Tl4ZrS4 (P-1): calculated and measured properties

Volume: calculated: r2SCAN+rVV10 26.33 Å³/atom | lab: 26.31 Å³/atom (296 K, diffraction)